When ZnCd5S2Se4 [P3m1] is calculated with Stillinger-Weber (force field), the elastic constant C44 is 29.43 GPa, the Poisson's ratio (Hill average) is 0.258, the longitudinal speed of sound in a polycrystal is 4.369 km/s, the transverse speed of sound in a polycrystal is 2.494 km/s and the elastic Debye temperature is 279.2 K. We ran DFT-PBEsol on ReWTa2Zr2 [C2/m] and found that its lowest optical phonon at the zone centre (negative if imaginary) is 112.5 cm⁻¹. When lanthanum tantalate [P2/c] (-1% strain applied along the [001] axis) is calculated with PBE0, the computed smallest direct gap is 6.577 eV. We ran DFT-PBEsol on 2H-copper gallium oxide [P63/mmc] (remark: without LO-TO splitting) and found that its highest zone-center phonon frequency is 749 cm⁻¹. When CuGaO2 (rhombohedral delafossite, R-3m) is measured, the highest zone-centre phonon is 729 cm⁻¹ (Raman spectroscopy). We ran r²SCAN+rVV10 on NbTaCs2O6 [P4/mmm] (remark: doubtful) and found that its hole mass (harmonic mean over directions) is 0.599 m_e. When AlZnScO4 [R3m] (-1.2% biaxial strain parallel to (0001)) is calculated with rigid-ion Morse (force field), the energy relative to the unstrained cell is 2.957 meV/atom and the mean in-plane stress, positive in tension is -3.810 GPa. We ran DFT-PBEsol on In3Cu5O4 [Cm] (-3% biaxial strain in the (010) plane) and found that its longest distance from O to its first shell of neighbours is 1.868 Å and its strain normal to the (010) plane is 4.459 %. When Hf2SnBaO6 [P4/mmm] is calculated with DFT-PBEsol, the density is 8.386 g/cm³, the mean distance to the nearest neighbour is 2.226 Å, the lattice constant a is 4.126 Å, the lattice constant c is 8.246 Å and the mean distance from the Hf site to its 6 nearest neighbours is 2.063 Å. We ran DFT-PBEsol on Nb2TiHfN4 [P2/m] and found that its density of states within about 0.2 eV of the Fermi level is 0.400 states/eV per atom. When GeSiCSn [P3m1] (+2.4% uniaxial strain along [0001]) is calculated with DFT-PBEsol, the computed band gap is 0.0 eV. When InNi2Nb [P4/mmm] is calculated with PET-OMat-S (machine-learned potential), the formation energy is -0.1 eV per atom. When HgSiN2 [P3m1] (under 5 GPa) is calculated with AM05, the computed band gap is 0.0 eV.